Simulation summary

cubic Au7Bi (#225); PBEsol; electronic density of states near the Fermi level (within about 0.4 eV) 0.338 states/eV per atom
IrO2 (Pa-3), Se substituting for O, 1 in 16; PBEsol; electronic density of states near the Fermi level (within about 0.4 eV) 0.562 states/eV per atom
orthorhombic W3SiO8 (#71); r2SCAN; electronic density of states near the Fermi level (within about 0.4 eV) 0.294 states/eV per atom
D019 MoIr3, tantalum-for-molybdenum substitution (Ta_Mo), substituted fraction x = 1/6; HISS; electronic density of states near the Fermi level (within about 0.4 eV) 0.427 states/eV per atom
hexagonal Y2NiGe3 (#191); LDA; electronic density of states near the Fermi level (within about 0.4 eV) 0.385 states/eV per atom
trigonal Fe2Co3Ge (#164), neutral cobalt monovacancy (V_Co) (next to 5 Fe and 3 Ge), supercell size: 36 atoms; r2SCAN (remark: doubtful); electronic density of states near the Fermi level (within about 0.4 eV) 0.261 states/eV per atom; spin polarization near the Fermi level 10.31 %
cubic Ta3Fe (#223), titanium-for-tantalum substitution (Ti_Ta), substituted fraction x = 1/24; GAM; electronic density of states near the Fermi level (within about 0.4 eV) 0.834 states/eV per atom
SrNi4Cu8 (I4/mmm); HSE06; electronic density of states near the Fermi level (within about 0.4 eV) 0.320 states/eV per atom
hexagonal GeSe (#194); r2SCAN+rVV10; electronic density of states near the Fermi level (within about 0.4 eV) 0.188 states/eV per atom
orthorhombic Sc4BiSe3 (#47), neutral bismuth antisite on the scandium site (Bi_Sc) (site 3 of 3), supercell size: 32 atoms; PBEsol; electronic density of states near the Fermi level (within about 0.4 eV) 0.556 states/eV per atom
Hf2Zr2MoC5 (R3m), neutral Hf-on-Zr antisite (site 1 of 2), 30-atom cell; PBEsol (remark: doubtful: the cells may differ in a second way, such as a distortion that only some of them made, so their differences needn't come from the stated change); electronic density of states near the Fermi level (within about 0.4 eV) 0.231 states/eV per atom
tetragonal FeSi2 (#123), ruthenium-for-iron substitution (Ru_Fe), substituted fraction x = 1/8; LDA; electronic density of states near the Fermi level (within about 0.4 eV) 0.397 states/eV per atom
NbCo4Al5 (P4/mmm), neutral Co-on-Al antisite (site 1 of 3), 40-atom cell; r2SCAN; electronic density of states near the Fermi level (within about 0.4 eV) 0.419 states/eV per atom; spin polarization near the Fermi level 27.66 %; cell spin magnetic moment 9.392 μ_B; largest local magnetic moment (spin contribution) 2.214 μ_B
La2IrAgZn (P-1), neutral Ag-on-Ir antisite, 30-atom cell; HSE12; electronic density of states near the Fermi level (within about 0.4 eV) 0.535 states/eV per atom
orthorhombic ThIr2Ge2 (#67), indium-for-germanium substitution (In_Ge) (5-fold site), substituted fraction x = 1/12; PBEsol; electronic density of states near the Fermi level (within about 0.4 eV) 0.526 states/eV per atom
cubic NiSeS (#198), palladium-for-nickel substitution (Pd_Ni), substituted fraction x = 1/8; PBEsol; electronic density of states near the Fermi level (within about 0.4 eV) 0.646 states/eV per atom
ZrS (P4/nmm), Mg substituting for Zr, 25% Mg; GFN1-xTB (tight binding) (remark: doubtful: it relaxed to a cell whose proportions differ from the given one's by over 8%); electronic density of states near the Fermi level (within about 0.4 eV) 2.952 states/eV per atom
Ta10BiSb (C2/m); HISS; electronic density of states near the Fermi level (within about 0.4 eV) 0.472 states/eV per atom
cubic V7Rh (#229); LDA; electronic density of states near the Fermi level (within about 0.4 eV) 1.260 states/eV per atom
cubic CoNiAs (#216), palladium-for-cobalt substitution (Pd_Co), substituted fraction x = 1/8; HSE12; electronic density of states near the Fermi level (within about 0.4 eV) 0.354 states/eV per atom
rhombohedral Sc4Ir2In (#166); LDA; electronic density of states near the Fermi level (within about 0.4 eV) 0.627 states/eV per atom
triclinic ordered MoSe1.5S0.5 (#2); r2SCAN+SOC; electronic density of states near the Fermi level (within about 0.4 eV) 0.276 states/eV per atom
PtIn2 (Fm-3m), Co substituting for Pt, 1 in 8; TM; electronic density of states near the Fermi level (within about 0.4 eV) 0.451 states/eV per atom
tetragonal Mg3HfAu4 (#123), silver-for-magnesium substitution (Ag_Mg) (site 1 of 2), substituted fraction x = 1/12; HSE06; electronic density of states near the Fermi level (within about 0.4 eV) 0.384 states/eV per atom
Pt9CuSn2 (P4/mmm), Au substituting for Pt (site 4 of 4), 1 in 18; LDA; electronic density of states near the Fermi level (within about 0.4 eV) 0.725 states/eV per atom
orthorhombic Sr2Rh4CuSb3 (#21), platinum-for-rhodium substitution (Pt_Rh) (site 1 of 3), substituted fraction x = 1/12; PBEsol; electronic density of states near the Fermi level (within about 0.4 eV) 0.629 states/eV per atom
tetragonal Sc2TaCo3 (#123); r2SCAN; electronic density of states near the Fermi level (within about 0.4 eV) 0.440 states/eV per atom; spin polarization near the Fermi level 65.42 %; shear modulus (VRH average) 77.09 GPa; Hill Young's modulus E_H 193.7 GPa; stiffness matrix element C11 233.1 GPa; stiffness matrix element C12 92.15 GPa
monoclinic TaSn2SSe5 (#8), neutral selenium monovacancy (V_Se) (site 3 of 5), supercell size: 27 atoms; HSE06+D3(BJ); electronic density of states near the Fermi level (within about 0.4 eV) 0.240 states/eV per atom
orthorhombic Zr2Nb3MoN6 (#38); HSE03; electronic density of states near the Fermi level (within about 0.4 eV) 0.283 states/eV per atom
orthorhombic Pt6AuCu5 (#71); r2SCAN+SOC; electronic density of states near the Fermi level (within about 0.4 eV) 0.928 states/eV per atom
monoclinic La2Au7Al3 (#10), lead-for-aluminum substitution (Pb_Al) (next to 2 Al and 6 Au), substituted fraction x = 1/6; r2SCAN; electronic density of states near the Fermi level (within about 0.4 eV) 0.410 states/eV per atom
cubic CuCr2O4; r2SCAN; electronic density of states near the Fermi level (within about 0.4 eV) 0.477 states/eV per atom; spin polarization near the Fermi level 99.76 %; largest local magnetic moment (spin contribution) 2.467 μ_B [observed: CuCr2O4 (Fddd): ordered moment = 2.61 μB (for Cr, 2 K, neutron powder diffraction)]